| compound | space group | system | experiment | functional | remark | result |
|---|---|---|---|---|---|---|
| Mg2Zn3O5 | Cm | - | - | DFT (LDA) | - | shortest distance from Zn to its first shell of neighbours 1.947 Å; longest distance from Zn to its first shell of neighbours 1.960 Å |
| GeTe (germanium monotelluride) | P63/mmc | - | GeTe (R3m): bulk modulus = 36.7 GPa (resonant ultrasound spectroscopy at room temperature) | LAK | - | bulk modulus 42 GPa |
| Al2TeSe | - | freestanding sheet | - | r²SCAN+D3(BJ) | - | hole mass (harmonic mean over directions) 0.245 m_e |
| Mn2Pt2SnSb | R3m | - | - | DFT-PBE | - | formation energy -0.36 eV/atom |
| Mg2GeSiN4 | P21 | - | - | DFT-PBEsol | - | theoretical smallest direct gap 3.573 eV |
| RbMgNdHg | F-43m | - | - | MS2 | not the ground state | density of states within about 0.2 eV of the Fermi level 2.177 states/eV per atom; mean Fermi velocity 1.740 10⁵ m/s; spin polarisation near the Fermi level 51.90 %; largest spin moment on one atom 3.317 μB |
| PrMn9In2 | P4/mbm | - | - | DFT-PBE | - | formation energy 0.09 eV/atom |
| AgZnAs | F-43m | - | - | PBE+D3 | - | density of states within about 0.2 eV of the Fermi level 0.126 states/eV per atom |
| wurtzite beryllia | - | -0.8% axial strain in the [0001] direction | unstrained BeO (wurtzite, P63mc): band gap = 10.6 eV | HSE06@PBE | - | theoretical smallest direct gap 9.537 eV |
| PdNiSi2 | P21/m | - | - | PET-OMat-S (machine-learned potential) | - | formation energy -0.46 eV/atom |
| SnPb2Ge3 | I-4m2 | +1.5% biaxial strain in the (001) plane, other dimensions held | - | PET-MAD-S 1.6 (machine-learned potential) | - | energy relative to the unstrained cell 4.381 meV/atom; mean in-plane stress, positive in tension 1.462 GPa |
| ScAl2GaN4 | Cm | at 7.5 GPa | - | PET-OMat-S (machine-learned potential) | - | volume 11.4 Å³/atom |
| YMn2Ge2C | P4/mmm | ferromagnetic order | - | DFT-r2SCAN | - | density of states within about 0.4 eV of the Fermi level 0.478 states/eV per atom; spin polarisation near the Fermi level -14.51 %; largest spin moment on one atom 2.646 μB |
| W2Mo2S7Se | Cm | - | - | PET-OMat-S+D3(BJ) (machine-learned potential) | - | volume 17.8 Å³/atom |
| rock-salt NbC | Fm-3m | -3% biaxial strain in the (111) plane | unstrained NbC (Fm-3m): volume = 11.16 Å³/atom (diffraction) | DFT-r2SCAN | - | volume 10.8 Å³/atom |
| B2 MgAg | Pm-3m | - | - | DFT-r2SCAN | doubtful | mean Fermi velocity 13.27 10⁵ m/s |